Simulation summary

Experiment gives LiAg (Pm-3m) a volume of 15.90 Å³/atom (diffraction). CsCl-type LiAg (Pm-3m) was studied in r²SCAN, where its volume equals 16 Å^3/atom.
Within GGA-PBEsol, Pb2SeTe (P3m1) is found to have a volume of 39 Å^3/atom.
AlGaAs2 (P3m1) was studied in PET-MAD-S 1.6 (machine-learned potential), where its volume equals 23 Å^3/atom.
In2YN3 (P-3m1) was studied in GGA-PBE, where its volume equals 14 Å^3/atom.
In the lab, unstrained Co6ZrGe6 (P6/mmm) shows a volume of 13.32 Å³/atom (diffraction). Within DFT-LDA, Co6ZrGe6 (P6/mmm) (biaxial ε_∥ = +3%, (0001) plane) is found to have a volume of 13 Å^3/atom.
Al2InPAs2 (I-4m2) was studied in GGA-PBEsol, where its volume equals 24 Å^3/atom.
Ti2SrPbO6 (Fm-3m) ([001] axis strained uniaxially by +2%) was studied in GGA-PBEsol, where its volume equals 12 Å^3/atom.
AuSrAs (P63/mmc) (biaxial ε_∥ = -3%, (10-10) plane) was studied in r²SCAN, where its volume equals 24 Å^3/atom.
SnCuAg2 (P3m1) (under 2.5 GPa pressure) was studied in r²SCAN, where its volume equals 18 Å^3/atom.
ScGa5N6 (Cm) was studied in GFN1-xTB (tight binding), where its volume equals 12 Å^3/atom.
Within GGA-PBE, BiInSr (P63/mmc) is found to have a volume of 34 Å^3/atom.
Within PBE+D3(BJ), TiSnTaS6 (P3m1) is found to have a volume of 20 Å^3/atom.